Compound & Space group & System & experiment & Functional & Remark & Volume [Å³/atom] \\
\hline
orthorhombic ruthenium diboride & - & - & volume = 8.97 Å³/atom (diffraction) & SevenNet-l3i5 (machine-learned potential) & - & 9 \\
Ca1 Pb3 & #221 & - & volume = 29.25 Å³/atom (diffraction) & PBEsol & - & 29 \\
Al3 Co2 & #139 & at 1.5 GPa & - & PET-OMat-S (machine-learned potential) & - & 12 \\
germanium selenide & #194 & -1.2% (10$\bar{1}$0) biaxial strain & unstrained GeSe (Pnma): volume = 22.91 Å³/atom (diffraction) & PBEsol & - & 21 \\
ordered Ca$_{0.5}$Sr$_{0.5}$VO$_3$ & #121 & at 4 GPa & - & MACE-MPA-0 (machine-learned potential) & - & 11 \\
BaCa2Ga4 & Immm & - & - & r2SCAN & - & 28 \\
Pb4SnS3Se2 & I4/mmm & - & - & r2SCAN & - & 27 \\
AgCuSO4 & I-4 & - & - & PBEsol & - & 13 \\
Ag1 Br6 Cu1 & #149 & - & - & r2SCAN & - & 26 \\
Nb5 Pt3 & #115 & - & - & PET-MAD-S 1.6 (machine-learned potential) & - & 17 \\
GaAl2PAs2 & Imm2 & - & - & r2SCAN & - & 22 \\
Cd2 P4 Sr3 & #12 & - & - & LDA & - & 23 \\
Cu1 F4 La1 & #123 & - & - & HSE06 & - & 15 \\
Ga1 Mg3 Y4 & #123 & +3% (001) biaxial strain & - & PBEsol & - & 26 \\
CoAu2Sn2 & P3m1 & - & - & HSE06 & - & 19 \\
ordered Mg$_{0.5}$Zn$_{0.5}$ZrPt$_2$ & #160 & ordered, space group R3m, 25% unlike pairs & - & r2SCAN & - & 17 \\
indium antimonide & #166 & - & InSb (F-43m): volume = 34.12 Å³/atom (diffraction) & vdW-DF-C09 & - & 28 \\
As2 O7 Sn1 & #176 & - & - & HSE06 & - & 16 \\
Au2AgCu2Zn2 & C2/m & - & - & PET-OMAD-S (machine-learned potential) & - & 14 \\
rhombohedral europium oxyfluoride & - & - & - & PBEsol & - & 14 \\
In2 Lu1 Mg1 Pd4 & #166 & - & - & r2SCAN & - & 18 \\
MnP-type palladium monosilicide & #62 & - & volume = 14.51 Å³/atom (diffraction) & PET-OMat-S (machine-learned potential) & - & 15 \\
Mg1 Pb1 Se3 Zn1 & #186 & at 6 GPa & - & r2SCAN & - & 26 \\
PbGeAs2 & I-42d & at 2 GPa & - & r2SCAN & - & 25 \\
carbon tetrabromide & #121 & - & CBr4 (C2/c): volume = 31.88 Å³/atom (diffraction) & LDA & - & 26 \\
FeCo3B2 & Fmm2 & - & - & r2SCAN & - & 9 \\
Pb1 Zn8 & #139 & - & - & r2SCAN & - & 16 \\
Co1 Ge1 La1 & #129 & -2.25% (001) biaxial strain & unstrained Co1 Ge1 La1 (P4/nmm): volume = 20.60 Å³/atom (diffraction) & r2SCAN & doubtful: it relaxed to a cell whose proportions differ from the given one's by over 8% & 21 \\
Ba2NbO4 & I4/mmm & - & - & LAK & - & 17 \\
Ga2B2N3Sb & R3m & - & - & r2SCAN+rVV10 & - & 12 \\
ordered CdSiP$_{0.5}$As$_{1.5}$ & #1 & - & - & r2SCAN & - & 23 \\
monoclinic Cu$_2$SiS$_3$ & #9 & - & - & PET-OMat-S+D3(BJ) (machine-learned potential) & - & 17 \\